DFT results

| formula | symmetry | system | measured | method | remark | result |
|---|---|---|---|---|---|---|
| hcp Ni | P63/mmc | - | Ni (Fm-3m): saturation moment per atom = 0.62 μB (ground state) | DFT-PBE | - | net magnetic moment μ 0.61 μB/atom |
| Pb₃Ge₃WO₁₂ | R3, No. 146 | (0001)-plane biaxial strain: +2% | - | DFT-PBEsol | - | calculated electronic band gap 3.71 eV |
| ordered Hf₀.₆Ti₀.₄N | R3̄m, No. 166 | (0001)-plane biaxial strain: -0.8% | - | DFT-PBE | - | average volume per atom 10.8 Å³ per atom |
| ordered W₀.₂₅Mo₀.₇₅O₃ | Pm, No. 6 | - | - | vdW-DF-C09 | - | m_h* (harmonic average over directions) 1.740 m0 |
| CoHfSi₂ | Immm, No. 71 | - | - | DFT-PBE | - | largest atomic spin magnetic moment 0.000 μ_B |
| cubic perovskite RuSrO₃ | - | under an applied pressure of 3 GPa | RuSrO3 (Pnma) at ambient pressure: volume = 12.08 Å³/atom (diffraction) | PET-OMat-S (machine-learned potential) | not the ground state | average volume per atom 12.3 Å³ per atom |
| delafossite AlCuO₂ | R3̄m, No. 166 | - | - | SevenNet-0 (machine-learned potential) | - | formation energy per atom -2.11 eV per atom |
| SiO₂ | R32, No. 155 | - | SiO2 (phase not stated): density = 2.65 g/cm³ (crystalline) | DFT-PBE | - | unit-cell edge length a 8.045 Å; c-axis lattice parameter 7.901 Å; density ρ 2.028 g/cm3; average nearest-neighbor distance 1.629 Å |
| HgSiBi₂ | P3m1, No. 156 | - | - | DFT-PBE | - | D(E) averaged from about 0.2 eV below to about 0.2 eV above E_F 0.505 states/eV per atom; average Fermi velocity 4.537 10⁵ m/s |
| CdHgTe2 | P-6m2 | at 0.5 GPa | - | RPBE | doubtful | D(E) averaged from about 0.2 eV below to about 0.2 eV above E_F 0.206 states/eV per atom |
| TaBiSr₂O₆ | Pmm2, No. 25 | - | - | mBJ | doubtful | m_h* (harmonic average over directions) 1.242 m0 |
| IrNi3 | R-3m | - | - | DFT-PBE | - | net magnetic moment μ 0.57 μB/atom |